DFT results

MnRhIrSi (F-43m) by r2SCAN meta-GGA => cell volume per atom 13.3 Å³ per atom
TaNi (P4/nmm) by vdW-DF2 => cell volume per atom 15.5 Å³ per atom
alpha-cristobalite GeO2 (P41212) by r2SCAN meta-GGA => cell volume per atom 14.7 Å³ per atom; vs experiment: GeO2 (P42/mnm): volume 9.23 Å³/atom (diffraction)
HfNbCoGe2 (C2/m) by r2SCAN meta-GGA => cell volume per atom 15.6 Å³ per atom
La3ScAs4Te4 (Pm) by MACE-MPA-0 (machine-learned potential) => cell volume per atom 27.5 Å³ per atom
SrLaO4 (C2/m) by optB88-vdW => cell volume per atom 16.2 Å³ per atom
Ca2CdI6 (P-31m) by HSE06+D3 => cell volume per atom 40.7 Å³ per atom
Ca3Sn5GeP6 (Cm) by r²SCAN+rVV10 => cell volume per atom 23.7 Å³ per atom
Sc2BiSe (R3m) by GGA-PBEsol => cell volume per atom 22.8 Å³ per atom
ZrPtCuAl (F-43m) by GGA-PBEsol => cell volume per atom 15.7 Å³ per atom
FePd3 (I4/mmm) by PET-OMat-S (machine-learned potential) => cell volume per atom 14.7 Å³ per atom
MgSc2Pd3 (P-3m1) by r2SCAN meta-GGA => cell volume per atom 17.3 Å³ per atom